| compound | symmetry | case | method | remark | calculated electronic band gap [eV] | experiment |
|---|---|---|---|---|---|---|
| PuIr3B2 | P6/mmm | - | PBEsol+SOC | - | 0.0 | - |
| AuAlO2 | Pna21 | - | hybrid DFT (HSE06) | - | 3.0 | - |
| Sn4Ge7C5 | Pm | - | hybrid DFT (HSE06) | - | 0.0 | - |
| Y5N | R-3m | -2.25% uniaxial strain along [1-100], other dimensions held | hybrid DFT (HSE06) | - | 0.0 | - |
| Ca2LaAg2In7 | R-3m | - | TPSS | - | 0.0 | - |
| 3R-MoSe2 | - | -1% uniaxial strain along [0001] | vdW-DF-cx | - | 0.9 | MoSe2 (3-layer polytype, R3m): optical gap 1.51 eV (nanostructure, 2 layers, photoluminescence) |
| SrAg2S2 | I41/amd | - | vdW-DF-cx | - | 2.1 | - |
| La2TiZnAs2O2 | P-4m2 | -1.5% uniaxial strain along [100] | PBEsol+DMFT | - | 0.0 | - |
| NbVRu4Zn2 | P4/mmm | +1% uniaxial strain along [110], other dimensions held | optPBE-vdW | - | 0.0 | - |
| GaAl2S3 | C2/m | - | DFT (r2SCAN) | - | 2.2 | - |
| Au4Ag2Sn3 | C2/m | - | HSEsol+SOC | - | 0.0 | - |
| CuZnGa2 | Cmcm | - | hybrid DFT (HSE06) | - | 0.0 | - |
| hexagonal close-packed Ar | - | at 4 GPa | r2SCAN+rVV10 | - | 10.1 | Ar (solid) at ambient pressure: band gap 14.2 eV (ionization to conduction band bottom) |
| PtCo4Ni3 | Pmm2 | +1% biaxial strain in the (010) plane | DFT (PBEsol) | - | 0.0 | - |
| Li2NbF6 | P-31m | - | hybrid DFT (HSE06) | - | 0.0 | - |
| Au2SiSe3 | Cmc21 | - | EV93 | - | 1.5 | - |
| ψ-Au3In2 | - | +0.8% biaxial strain in the (10-10) plane | DFT (PBEsol) | - | 0.0 | - |
| Sc2MnCuSi4 | Amm2 | +2.4% biaxial strain in the (001) plane | vdW-DF2 | - | 0.0 | - |
| Cu4Zn2SiGeSe6Te2 | Pm | +5.4% shear strain between [010] and [100] | B1WC | - | 0.8 | - |
| SrPdF6 | R-3 | - | hybrid DFT (HSE06) | - | 4.6 | - |
| Si6C5Sn | P3m1 | at 0.5 GPa | hybrid DFT (HSE06) | - | 0.0 | - |
| cinnabar (HgS) | P3221 | - | PBE0@PBE | - | 2.8 | band gap 2.1 eV (red HgS) |
| Nb4GaC2P | P-6m2 | at 3 GPa | DFT (PBEsol) | - | 0.0 | - |
| C6H2Br2N2O | P212121 | at 4 GPa | HSE06+D3(BJ) | - | 2.5 | - |
| Ca3MgZn2N2As2 | Pm | - | DD-r2SCANH | - | 1.3 | - |
| In8As7Sb | R3 | -1.5% uniaxial strain along [11-20] | PBEsol+D3 | - | 0.0 | - |
| CsKCuBrCl6 | I-4m2 | - | DD-r2SCANH | doubtful: the result may owe much to the strain of another method's geometry | 1.6 | - |
| SrMgO4 | C2 | - | RS-DDH | - | 6.2 | - |
| YRu2AsP | I4mm | - | LDA+U+SOC | - | 0.0 | - |
| PbMgS2 | I-42d | - | DFT-LDA | - | 1.0 | - |
| Y5ScGa2O2 | Amm2 | - | HISS | - | 0.0 | - |
| ZrAl3-type Pd3In | I4/mmm | +1.5% uniaxial strain along [001] | DFT (PBEsol) | - | 0.0 | - |